DFT results

Compound  Symmetry  Case  experiment  Method  Remark  Result
AlGa7Se6Te2  No. 156  -  -  HSE06+D3  -  lattice parameter a 3.838 Å; length of lattice vector c 33.17 Å; density 4.881 g cm⁻³; average nearest-neighbor distance ⟨dNN⟩ 2.482 Å; minimum first-shell coordination distance d_min of Se 2.466 Å; distance from selenium to the furthest atom in its first coordination sphere 2.486 Å
MnTe4Ti  No. 164  -  -  rev-vdW-DF2  -  lattice parameter a 3.764 Å; length of lattice vector c 12.57 Å; density 6.602 g cm⁻³; average nearest-neighbor distance ⟨dNN⟩ 2.712 Å; minimum first-shell coordination distance d_min of Ti 2.769 Å; distance from titanium to the furthest atom in its first coordination sphere 2.769 Å
Bi2ClS3ScSe  No. 8  -  -  HSE  -  lattice parameter a 12.69 Å; unit cell dimension b 3.834 Å; length of lattice vector c 9.638 Å; density 5.506 g cm⁻³; average nearest-neighbor distance ⟨dNN⟩ 2.688 Å; ∠(a, c) of the conventional cell 120.0 degrees
Fe3Ni  No. 71  at 2 GPa  -  GGA-PBEsol  -  lattice parameter a 2.876 Å; unit cell dimension b 3.906 Å; length of lattice vector c 7.797 Å; density 8.576 g cm⁻³; average nearest-neighbor distance ⟨dNN⟩ 2.406 Å; minimum first-shell coordination distance d_min of Fe 2.400 Å
ZrTi3Si2  Fmm2  -  -  r²SCAN  -  lattice parameter a 5.027 Å; unit cell dimension b 8.980 Å; length of lattice vector c 8.751 Å; density 4.893 g cm⁻³; average nearest-neighbor distance ⟨dNN⟩ 2.619 Å
CoFeNi4  No. 11  -  -  r²SCAN  -  lattice parameter a 4.307 Å; unit cell dimension b 4.933 Å; length of lattice vector c 6.073 Å; density 8.995 g cm⁻³; average nearest-neighbor distance ⟨dNN⟩ 2.449 Å; ∠(a, c) of the conventional cell 90.19 degrees
C12H4I4O2S4  No. 2  +1% biaxial strain in the (100) plane  C12H4I4O2S4 (P-1): a = 7.1, b = 7.729, c = 9.751 Å (single crystal, 300 K, synchrotron single-crystal X-ray diffraction, on the paper's own axes)  r2SCAN+rVV10  -  lattice parameter a 6.837 Å; unit cell dimension b 7.525 Å; length of lattice vector c 9.842 Å; density 3.098 g cm⁻³; average nearest-neighbor distance ⟨dNN⟩ 1.426 Å; lattice strain perpendicular to the (100) planes -0.661 %
AlIn2P3  No. 12  +2.25% biaxial strain in the (001) plane  -  r²SCAN  -  lattice parameter a 6.257 Å; unit cell dimension b 4.586 Å; length of lattice vector c 8.507 Å; density 4.802 g cm⁻³; average nearest-neighbor distance ⟨dNN⟩ 2.516 Å; minimum first-shell coordination distance d_min of P 2.260 Å
C2HgN2Se2  No. 12  -  -  HSE06+D3  -  lattice parameter a 11.28 Å; unit cell dimension b 4.186 Å; length of lattice vector c 6.890 Å; density 4.216 g cm⁻³; average nearest-neighbor distance ⟨dNN⟩ 1.540 Å; ∠(a, c) of the conventional cell 96.44 degrees
AgSe3SrY  No. 63  +1% biaxial strain in the (100) plane  -  r²SCAN  -  lattice parameter a 4.160 Å; unit cell dimension b 13.96 Å; length of lattice vector c 10.81 Å; density 5.513 g cm⁻³; average nearest-neighbor distance ⟨dNN⟩ 2.748 Å; minimum first-shell coordination distance d_min of Y 2.910 Å
BaZnS2O8  P-3  -  -  GGA-PBEsol  -  lattice parameter a 4.945 Å; length of lattice vector c 7.484 Å; density 4.137 g cm⁻³; average nearest-neighbor distance ⟨dNN⟩ 1.652 Å
AgCuF8Ti  No. 156  at 12 GPa  -  r²SCAN  -  lattice parameter a 6.135 Å; length of lattice vector c 3.929 Å; density 4.815 g cm⁻³; average nearest-neighbor distance ⟨dNN⟩ 1.884 Å; minimum first-shell coordination distance d_min of F 1.836 Å; distance from fluorine to the furthest atom in its first coordination sphere 1.968 Å
C5H5ClIN  No. 11  -0.75% uniaxial strain along [001]  -  HSE06+D3  -  lattice parameter a 6.933 Å; unit cell dimension b 6.593 Å; length of lattice vector c 8.434 Å; density 2.133 g cm⁻³; average nearest-neighbor distance ⟨dNN⟩ 1.242 Å; minimum first-shell coordination distance d_min of N 1.047 Å
As2Cu2KNaRb2  No. 6  -  -  HSE  -  lattice parameter a 6.326 Å; unit cell dimension b 5.819 Å; length of lattice vector c 6.445 Å; density 3.674 g cm⁻³; average nearest-neighbor distance ⟨dNN⟩ 2.844 Å; ∠(a, c) of the conventional cell 103.7 degrees
orthorhombic dimolybdenum carbide  -  -  a = 4.733, b = 6.029, c = 5.205 Å (orthorhombic beta phase, 300 K, Pbcn setting, powder XRD, on the paper's own axes), density = 8.9 g/cm³ (α)  r²SCAN  -  lattice parameter a 4.719 Å; unit cell dimension b 6.059 Å; length of lattice vector c 5.210 Å; density 9.091 g cm⁻³; average nearest-neighbor distance ⟨dNN⟩ 2.093 Å; minimum first-shell coordination distance d_min of C 2.093 Å
GeIrMnMo  No. 216  -  -  GGA-PBEsol  doubtful  lattice parameter a 6.024 Å; density 12.63 g cm⁻³; average nearest-neighbor distance ⟨dNN⟩ 2.608 Å; minimum first-shell coordination distance d_min of Ir 2.608 Å; distance from iridium to the furthest atom in its first coordination sphere 2.608 Å
BaRu2SiP  I4mm  -2% uniaxial strain along [001]  -  r²SCAN  -  lattice parameter a 4.171 Å; length of lattice vector c 11.44 Å; density 6.648 g cm⁻³; average nearest-neighbor distance ⟨dNN⟩ 2.547 Å; minimum first-shell coordination distance d_min of Ru 2.312 Å; distance from ruthenium to the furthest atom in its first coordination sphere 2.346 Å
InPtTi6  No. 200  at 1.5 GPa  -  r²SCAN  -  lattice parameter a 5.103 Å; density 7.462 g cm⁻³; average nearest-neighbor distance ⟨dNN⟩ 2.549 Å; minimum first-shell coordination distance d_min of In 2.876 Å; distance from indium to the furthest atom in its first coordination sphere 2.876 Å; volume change -1.051 %
Cd5SSeTe3  R3m  +3% biaxial strain in the (0001) plane  -  HSE  -  lattice parameter a 4.619 Å; length of lattice vector c 53.77 Å; density 5.294 g cm⁻³; average nearest-neighbor distance ⟨dNN⟩ 2.734 Å; minimum first-shell coordination distance d_min of Te 2.832 Å; distance from tellurium to the furthest atom in its first coordination sphere 2.838 Å
C4HfNbTaW  No. 8  -1.5% uniaxial strain along [001]  -  r²SCAN  -  lattice parameter a 10.53 Å; unit cell dimension b 3.175 Å; length of lattice vector c 5.404 Å; density 12.76 g cm⁻³; average nearest-neighbor distance ⟨dNN⟩ 2.200 Å; minimum first-shell coordination distance d_min of Ta 2.194 Å
GeIr8  No. 139  +1% biaxial strain in the (110) plane  -  r²SCAN  -  lattice parameter a 8.149 Å; length of lattice vector c 3.928 Å; density 20.51 g cm⁻³; average nearest-neighbor distance ⟨dNN⟩ 2.675 Å; minimum first-shell coordination distance d_min of Ge 2.688 Å; distance from germanium to the furthest atom in its first coordination sphere 2.816 Å
Ge2I6Mg  No. 12  -  -  r2SCAN+rVV10  -  lattice parameter a 18.41 Å; unit cell dimension b 4.200 Å; length of lattice vector c 8.479 Å; density 4.853 g cm⁻³; average nearest-neighbor distance ⟨dNN⟩ 2.958 Å; ∠(a, c) of the conventional cell 103.7 degrees
AlGa  No. 166  -  -  r²SCAN  -  lattice parameter a 2.930 Å; density 4.848 g cm⁻³; average nearest-neighbor distance ⟨dNN⟩ 2.797 Å; minimum first-shell coordination distance d_min of Ga 2.797 Å; distance from gallium to the furthest atom in its first coordination sphere 2.930 Å
S2Se4Sn2Zr  No. 8  at 1 GPa  -  HSE06+D3  -  lattice parameter a 13.95 Å; unit cell dimension b 3.725 Å; length of lattice vector c 8.789 Å; density 5.319 g cm⁻³; average nearest-neighbor distance ⟨dNN⟩ 2.611 Å; minimum first-shell coordination distance d_min of S 2.539 Å
Hg5S3Se2  No. 8  +0.8% uniaxial strain along [010]  -  r²SCAN  -  lattice parameter a 14.16 Å; unit cell dimension b 4.306 Å; length of lattice vector c 10.44 Å; density 7.571 g cm⁻³; average nearest-neighbor distance ⟨dNN⟩ 2.589 Å; minimum first-shell coordination distance d_min of Hg 2.564 Å
Mg2SiO4 (magnesium orthosilicate)  No. 227  -  a = 8.076 Å (γ (spinel), 300 K, X-ray diffraction), density = 3.563 g/cm³ (γ (ringwoodite), 298 K)  GGA-PBEsol  -  lattice parameter a 8.077 Å; density 3.547 g cm⁻³; average nearest-neighbor distance ⟨dNN⟩ 1.785 Å
Al5AsP2Sb2  No. 44  -  -  HSE  -  lattice parameter a 4.089 Å; unit cell dimension b 4.090 Å; length of lattice vector c 28.96 Å; density 3.532 g cm⁻³; average nearest-neighbor distance ⟨dNN⟩ 2.470 Å; minimum first-shell coordination distance d_min of Sb 2.612 Å
F5Na  No. 141  at 10 GPa  -  r²SCAN  -  lattice parameter a 5.334 Å; length of lattice vector c 9.050 Å; density 3.043 g cm⁻³; average nearest-neighbor distance ⟨dNN⟩ 1.747 Å; minimum first-shell coordination distance d_min of Na 2.190 Å; distance from sodium to the furthest atom in its first coordination sphere 2.190 Å
CBrN  I4mm  at 4 GPa  CBrN (Pmmn) at ambient pressure: density = 2.01 g/cm³ (291 K)  HSE06+D3  -  lattice parameter a 4.680 Å; length of lattice vector c 5.555 Å; density 2.892 g cm⁻³; average nearest-neighbor distance ⟨dNN⟩ 1.358 Å; mean distance between the Br site and its first-shell neighbors 1.766 Å
CuP2ScSe6  No. 163  -  -  r2SCAN+D3(BJ)  -  lattice parameter a 6.334 Å; length of lattice vector c 13.26 Å; density 4.643 g cm⁻³; average nearest-neighbor distance ⟨dNN⟩ 2.292 Å
cubic Laves phase Co2Nb  -  -1.2% uniaxial strain along [111]  unstrained Co2Nb (C15, Fd-3m): a = 6.76 Å  r²SCAN  -  lattice parameter a 6.658 Å; density 9.488 g cm⁻³; average nearest-neighbor distance ⟨dNN⟩ 2.474 Å; minimum first-shell coordination distance d_min of Co 2.342 Å; distance from cobalt to the furthest atom in its first coordination sphere 2.366 Å; average transverse strain 0.323 %
Br4I2Sn3  No. 164  -2% biaxial strain in the (0001) plane  -  r2SCAN+rVV10  -  lattice parameter a 4.297 Å; length of lattice vector c 20.02 Å; density 4.821 g cm⁻³; average nearest-neighbor distance ⟨dNN⟩ 3.029 Å; minimum first-shell coordination distance d_min of Br 2.985 Å; distance from bromine to the furthest atom in its first coordination sphere 2.994 Å